DFT results

vacancy-ordered double perovskite PtCs₂Cl₆ by GW (G0W0 from PBEsol) -> calculated VBM–CBM gap 4.31 eV [lab value: optical gap = 2.16 eV (powder)]